Calculated properties

formula & symmetry & system & method & remark & result & experiment \\
\hline
delta-TiN & - & C_N defect, sublattice concentration 1/16 & DFT (r2SCAN) & - & electronic DOS in a window of about ±0.4 eV centered on the Fermi energy 0.402 states/eV per atom & - \\
CdZnGeO4 & Pmma & - & DFT-PBE & - & cell volume per atom 12.2 Å3/atom & - \\
GaAl2N3 (gallium aluminum nitride) & No. 156 & - & mBJ & - & calculated maximum gap around the Fermi energy 4.024 eV; calculated energy of the lowest unoccupied state relative to the highest occupied state 4.024 eV & GaAl2N3 (alloy, P63mc): band gap 4.87 eV (film, optical transmittance and reflectance) \\
TiAl2GaO6 (titanium aluminum gallium oxide) & No. 146 & - & RPBE & - & calculated VBM–CBM gap 0.00 eV & - \\
Ge2SiC (11-20) surface & No. 160 & 8.8 Å slab & DFT (LDA) & - & surface formation energy 1.07 J/m2 & - \\
hexagonal diamond Sn (0001) surface & - & 3.9 Å film with H-terminated surfaces & DFT (LDA) & - & calculated E_g (direct) 0.398 eV & bulk Sn (α (gray tin), Fd-3m): band gap 0.0 eV (zero-gap) \\
cotunnite (PbCl2) & - & (010) face, 9.0 Å slab & DFT-PBEsol & - & electron affinity χ 3.54 eV & - \\
LiBiO3 (lithium bismuth oxide) & No. 167 & (11-20) face, 5.5 Å slab & TPSS & doubtful: it includes the strain energy of another functional's geometry & surface formation energy 0.95 J/m2 & - \\
CdMgS2 (cadmium magnesium sulfide) & No. 156 & (11-20) face, 4.1 Å slab & DFT (LDA) & - & electron affinity χ 3.81 eV & - \\
pyrite-type PdSe2 (001) surface & - & 6.1 Å slab & RPBE & - & electronic DOS in a window of about ±0.2 eV centered on the Fermi energy 0.241 states/eV per atom & - \\
In4Ga2Se3S3 & - & nanosheet & PBEsol+D3(BJ) & doubtful: it includes the strain energy of another functional's geometry & alloy formation energy referenced to the corresponding In2SeS and Ga2SeS sheets 14.88 meV atom⁻¹ & - \\
Al8P3As5 & R3m & neutral Al vacancy (site 8 of 8), 48-atom cell, from the pure elements & DFT-PBEsol & - & E_form 3.91 eV & - \\
Li4GeO4 & Cmcm & - & DFT-PBE & - & static k value 7.4 & static permittivity 6.99 (powder, Hakki-Coleman microwave resonator) \\
GaAlP2 (gallium aluminum phosphide) & No. 160 & Cd_Al defect, sublattice concentration 1/7 & PBEsol+D3 & doubtful: it includes the strain energy of another functional's geometry & energy of substitution 1.34 eV & - \\
CsCl-type MgPd & No. 221 & - & LDA (VWN) & - & calculated VBM–CBM gap 0.00 eV & - \\
HfSnSe2Te2 & No. 6 & Sn_Te (q = 0) defect (next to 2 Hf and 1 Sn), supercell size: 24 atoms & PBE+D3(BJ) & doubtful: the average over energy may be far from the value at the Fermi level itself, and can even change the other way & electronic DOS in a window of about ±0.4 eV centered on the Fermi energy 0.263 states/eV per atom & - \\
Ti2HfCN2 (110) surface & No. 139 & 4.4 Å slab & DFT-PBEsol & - & surface formation energy 1.65 J/m2 & - \\
Mg2Zn3O5 (magnesium zinc oxide) & No. 160 & Mg_i (q = 0) defect, 30-atom supercell, elemental reference states & DFT-PBE & - & E_form 0.72 eV & - \\
CsHgSbS3 & No. 36 & - & DFT (LDA) & - & heat of formation -0.62 eV/atom & - \\
PtAuIn4 & R-3m & neutral Au vacancy, 24-atom cell & DFT-PBEsol & - & electronic DOS in a window of about ±0.4 eV centered on the Fermi energy 0.407 states/eV per atom & - \\
CuSnO2 (copper tin oxide) & No. 99 & nanosheet, 2-layer stack & LDA+U & doubtful & E_vac − E_F 5.44 eV & - \\
Mn-Fe-Co-Ni compound MnFeCoNi & No. 25 & (110) face, 4.0 Å slab & r²SCAN+rVV10 & - & electronic DOS in a window of about ±0.2 eV centered on the Fermi energy 0.702 states/eV per atom; spin polarisation of the electronic states near the Fermi level -53.08 %; maximum local spin moment 3.887 Bohr magnetons & - \\
Al2Se3 (aluminum selenide) & No. 146 & P_Se defect (site 2 of 4), sublattice concentration 1/24 & DFT (r2SCAN) & - & lattice parameter a 6.675 angstrom; lattice constant c 19.28 angstrom; average bond length at the dopant site (4 nearest neighbors) 2.407 angstrom; per-atom volume change ΔV/V_0 -0.833 % & - \\
K2WBrCl5 & I4mm & - & DFT-PBE & - & cell volume per atom 28.3 Å3/atom & - \\